PET-MAD-S 1.6+D3(BJ) (machine-learned potential) run on C6H5ClN2 (P-1) finished: volume = 11.4 Å³ per atom [experimental value: volume = 12.61 Å³/atom (123 K, diffraction)]
r2SCAN+rVV10 run on Ti2Se3 (R-3m), +2% uniaxial strain along [11-20] finished: volume = 20.7 Å³ per atom
SevenNet-l3i5 (machine-learned potential) run on Hf4Zn2Sn5 (P2/m, #10) finished: volume = 21.7 Å³ per atom
PET-MAD-S 1.6+D3(BJ) (machine-learned potential) run on Cs3KAg2Sb2 (Pm, #6) finished: volume = 38.7 Å³ per atom
PET-OMat-S (machine-learned potential) run on HfTiRuFe (P4mm, #99) finished: volume = 15.1 Å³ per atom
PET-OMAD-S (machine-learned potential) run on Ca2Cu2AsSb (P-6m2, #187) finished: volume = 21.0 Å³ per atom
PET-MAD-S 1.6 (machine-learned potential) run on In4Ga2AlP7 (R3m, #160), -0.5% axial strain in the [1-100] direction finished: volume = 23.3 Å³ per atom
hybrid DFT (HSE06) run on Ba2LaRuO6 (R-3, #148), -1.6% axial strain in the [1-100] direction finished: volume = 15.5 Å³ per atom [experimental value: unstrained Ba2LaRuO6 (P-1): volume = 15.59 Å³/atom (diffraction)]
MS-B86bl run on Ta2Ge (I4/mmm, #139) finished: volume = 16.8 Å³ per atom
PET-OMat-S (machine-learned potential) run on Mg3Sc2Co2 (C2/m, #12), -0.8% axial strain in the [001] direction finished: volume = 18.6 Å³ per atom
rev-vdW-DF2 run on WS2 (P-6m2) finished: volume = 18.5 Å³ per atom [experimental value: WS2 (R3m): volume = 17.74 Å³/atom (diffraction)]
DFT (r2SCAN) run on KRuO3 (R-3) finished: volume = 14.4 Å³ per atom
DFT-PBEsol run on Ta3VC4 (Pm-3m) finished: volume = 10.5 Å³ per atom
DFT (r2SCAN) run on ScGaInBN4 (Pm, #6) finished: volume = 11.6 Å³ per atom
hybrid DFT (HSE06) run on MnPd (P4/mmm, #123), 6 GPa (remark: not the ground state) finished: volume = 14.9 Å³ per atom [experimental value: MnPd (P4/mmm) at ambient pressure: volume = 14.84 Å³/atom (diffraction)]
DFT-PBEsol run on MgRh4ZnGa2 (I-4m2) finished: volume = 13.5 Å³ per atom
DFT (r2SCAN) run on MgTaCoAu (P4mm, #99) finished: volume = 15.7 Å³ per atom
DFT-PBEsol run on trirutile iron(III) tellurate (remark: doubtful) finished: volume = 9.8 Å³ per atom [experimental value: volume = 10.69 Å³/atom (diffraction)]
DFT-PBEsol run on In5Ga3As5Sb3 (R3m, #160) finished: volume = 28.5 Å³ per atom
DFT (r2SCAN) run on Mg4Pd3Zn (R-3m, #166) finished: volume = 16.1 Å³ per atom
r2SCAN+D3(BJ) run on VPt3Se6Te2 (P3m1, #156), -1% axial strain in the [11-20] direction finished: volume = 21.7 Å³ per atom
DFT-PBEsol run on MnPd5 (Amm2, #38), +1.5% axial strain in the [100] direction finished: volume = 14.5 Å³ per atom
DFT (r2SCAN) run on Cr4Ge2CN (P-3m1, #164), FM ordering finished: volume = 11.8 Å³ per atom
DFT-PBEsol run on ZrNiSi2 (Pmn21, #31) finished: volume = 14.0 Å³ per atom